Task: estimate the r2SCAN result for BeAl2SiN4 (space group Pmn21, no. 31).
Answer: cell volume per atom 9.4 Å^3/atom

Q: What does r2SCAN+rVV10 give for Mg3SiSe (space group R-3m)?
A: The cell volume per atom is 22.7 Å^3/atom.

Q: What does r2SCAN+rVV10 give for KLa3TeSe2 (space group P4/nmm, no. 129)?
A: The cell volume per atom is 36.2 Å^3/atom.

As measured, VO2 (P21/c) has a volume of 9.79 Å³/atom (diffraction).
Task: estimate the r2SCAN+U result for vanadium(IV) oxide (VO2) (space group P-1, no. 2).
Answer: cell volume per atom 11.4 Å^3/atom

As measured, NaWO3 (Pm-3m) has a volume of 11.50 Å³/atom (diffraction).
Task: estimate the r2SCAN result for NaWO3 (space group Pm-3m).
Answer: cell volume per atom 11.7 Å^3/atom

Task: estimate the r2SCAN+rVV10 result for LaBi14TcO8Se16 (space group P4mm, no. 99).
Answer: cell volume per atom 23.9 Å^3/atom

Q: What does r2SCAN give for Si2AsH4 (space group R-3, no. 148)?
A: The cell volume per atom is 34.3 Å^3/atom.

Task: estimate the r2SCAN result for CeTi14Sn4TcO40 (space group P1).
Answer: cell volume per atom 11.1 Å^3/atom

Q: What does r2SCAN+rVV10 give for Ag5Bi4S9 (space group I4/mmm, no. 139)?
A: The cell volume per atom is 21.5 Å^3/atom.

Task: estimate the r2SCAN+rVV10 result for ScGaS3 (space group P3c1, no. 158).
Answer: cell volume per atom 21.9 Å^3/atom

Q: What does r2SCAN give for Li2In3Zr10N15 (space group C2, no. 5)?
A: The cell volume per atom is 12.0 Å^3/atom.

When SnWO4 (Pnna) is measured, the volume is 13.65 Å³/atom (diffraction).
Q: What does r2SCAN give for stannous tungstate (SnWO4) (space group P21/c, no. 14)?
A: The cell volume per atom is 14.6 Å^3/atom.

Task: estimate the r2SCAN result for LiSbF6 (space group R-3).
Answer: cell volume per atom 12.7 Å^3/atom

Q: What does r2SCAN give for Cs2Rb6K6Si4Te3F24 (space group R-3m)?
A: The cell volume per atom is 23.1 Å^3/atom.

Q: What does r2SCAN give for Sc8Hf6N9 (space group R-3m, no. 166)?
A: The cell volume per atom is 13.8 Å^3/atom.

Task: estimate the r2SCAN result for Lu2OCl4 (space group Pnna, no. 52).
Answer: cell volume per atom 26.7 Å^3/atom